tetragonal CdHg2ZnTe4 in P-4m2, -2% (110) biaxial strain; HSE06; theoretical smallest direct gap 0.742 eV; energy relative to the unstrained cell 4.168 meV/atom; mean in-plane stress, positive in tension -1.007 GPa
monoclinic Mg2Hg2TeSe3 in Cm; r²SCAN (remark: doubtful); hole mass (harmonic mean over directions) 0.310 m_e
cubic Sr2AlAsO6 in Fm-3m, +2% uniaxial deformation along [111], cell otherwise fixed; PBEsol (remark: doubtful); mean electronic relative permittivity 4.262; long-wavelength refractive index (mean over directions) 2.064
cubic AuGeSb in P213; PET-OMAD-S (machine-learned potential); energy of formation -0.06 eV per atom
rhombohedral Pd3Si2 in R-3m, +2.4% (0001) biaxial strain; r²SCAN; density of states within about 0.2 eV of the Fermi level 0.471 states/eV per atom; mean in-plane stress, positive in tension 4.136 GPa
monoclinic ordered RuAs1.5P0.5 in Pm; PET-OMAD-S (machine-learned potential); volume 16.0 Å³ per atom
orthorhombic barium indate; r²SCAN; volume 17.0 Å³ per atom [experiment: volume = 16.97 Å³/atom (diffraction)]
CaHfSb in P4/nmm; PET-OMAD-S (machine-learned potential) (remark: without LO-TO splitting); top optical phonon 196 cm⁻¹
monoclinic silica in P21/c, +1.5% (100) biaxial strain; PBEsol (remark: without LO-TO splitting); top optical phonon 1195 cm⁻¹ [experiment: unstrained SiO2 (rutile (stishovite), P42/mnm): highest zone-centre phonon = 967 cm⁻¹ (Raman scattering)]
tetragonal Ti2Mo2Rh in I4/mmm; PET-OMat-S (machine-learned potential); energy of formation -0.47 eV per atom
cubic AgSnBi in F-43m; LDA; elastic constant C44 3.79 GPa; Poisson's ratio (Hill average) 0.449; longitudinal speed of sound in a polycrystal 2.959 km/s; transverse speed of sound in a polycrystal 0.901 km/s; elastic Debye temperature 103.3 K
trigonal lithium aluminum selenide in P-3m1; SCAN+rVV10; hole mass (harmonic mean over directions) 0.487 m_e
paramontroseite vanadium dioxide, +2% (001) biaxial strain; r²SCAN; longest distance from V to its first shell of neighbours 2.074 Å; strain normal to the (001) plane -1.795 %
cubic AgCuSb in F-43m; PET-OMAD-S (machine-learned potential); volume 18.9 Å³ per atom
HfTiZnCu in P4mm, on the lattice of HfTiAuCu; PBEsol; density of states within about 0.2 eV of the Fermi level 0.414 states/eV per atom; mean Fermi velocity 4.307 10⁵ m/s; Drude plasma energy (mean over directions) 3.696 eV; Drude plasma energy (in the basal plane) 4.267 eV; Drude plasma energy (along c) 2.138 eV; resistivity times mean free path, ρλ (mean over directions) 17.18 10⁻¹⁶ Ω m²
Na2MgHgF6 in R3, +1% uniaxial strain along [1-100]; r²SCAN (remark: without LO-TO splitting); top optical phonon 459 cm⁻¹
tetragonal Pb2Fe2OS2F2 in I4/mmm, -3% (001) biaxial strain; PBEsol; volume 15.2 Å³ per atom
CsRbHCl in R3m, +1.6% biaxial strain in the (0001) plane; evGW0@r2SCAN; theoretical band gap 6.16 eV
monoclinic La6N4SeS in C2/m; LDA; density of states within about 0.4 eV of the Fermi level 0.205 states/eV per atom
Gd3YO in Pm-3m, at 0.5 GPa; PBEsol; net moment 4.34 μB per atom
trigonal Mg2SrS3 in P-3m1; TASK; hole mass (harmonic mean over directions) 0.606 m_e
orthorhombic CsMgAgS2 in Cmme; HISS+SOC; theoretical smallest direct gap 3.761 eV; shear modulus (Hill average) 8.89 GPa; Young's modulus (Hill average) 23.31 GPa; Poisson's ratio (Hill average) 0.311; longitudinal speed of sound in a polycrystal 2.879 km/s; transverse speed of sound in a polycrystal 1.507 km/s
tetragonal CsKH2I4 in I422; PET-MAD-S 1.6 (machine-learned potential); shear modulus (Hill average) 4.76 GPa; Young's modulus (Hill average) 12.28 GPa; elastic constant C11 17.08 GPa; elastic constant C12 11.12 GPa; elastic constant C13 5.98 GPa; elastic constant C33 11.34 GPa
wurtzite cadmium telluride, +3% biaxial (11-20) strain at constant perpendicular cell length; HSE06; mean distance to the nearest neighbour 2.889 Å; shortest distance from Cd to its first shell of neighbours 2.889 Å; longest distance from Cd to its first shell of neighbours 2.916 Å